In2S2Se [R-3m, No. 166] was studied in r2SCAN+D4, where its calculated band gap equals 0.72 eV.

H5NCl2 [Imm2, No. 44] (+5.4% [010]/[001] shear strain) was studied in DD-RSH-CAM, where its calculated band gap equals 9.14 eV.

Sr2Zn3Ga4Si [P-4m2, No. 115] was studied in r²SCAN, where its calculated band gap equals 0.00 eV.

When unstrained GaP0.5As0.5 (alloy, F-43m) is measured, the band gap is 2.0 eV (300 K). ordered GaP0.5As0.5 [P4/mmm, No. 123] (constrained to the In2PAs lattice) was studied in vdW-DF3-opt2, where its calculated band gap equals 0.00 eV.

Within GGA-PBEsol, In4Cd3 [R-3m, No. 166] (remark: doubtful: it relaxed to a cell whose proportions differ from the given one's by over 8%) is found to have a calculated band gap of 0.00 eV.

ordered HfZrMo0.75W0.25Ir [P-43m, No. 215] (+3% (001) biaxial strain, out-of-plane dimension fixed) was studied in r2SCAN+SOC, where its calculated band gap equals 0.00 eV.

PbBi2HfO6 [R3, No. 146] was studied in r2SCANh, where its calculated band gap equals 3.18 eV.

Pb2MgZn3S6 [Pm] was studied in PBE0-1/3, where its calculated band gap equals 3.38 eV.